First-principles data

Mg3Hg2Te5 (space group No. 160) was studied in HSE06, where its length of lattice vector a equals 4.610 Å, its lattice parameter c equals 56.06 Å, its volumetric mass density equals 5.370 g/cm³, its mean nearest-neighbour distance equals 2.809 Å, its shortest Hg–X distance (X in the first shell) equals 2.832 Å and its maximum distance from Hg to its first-shell neighbors equals 2.844 Å.

tellurium dioxide (space group No. 5) ((100) biaxial strain, ε = -3%) was studied in PET-OMAD-S+D3(BJ) (machine-learned potential) (remark: doubtful: it relaxed to a cell whose proportions differ from the given one's by over 8%), where its cell volume per atom equals 13.7 Å^3/atom. In experiments on unstrained TeO2 (P41212), the volume is 14.70 Å³/atom (diffraction).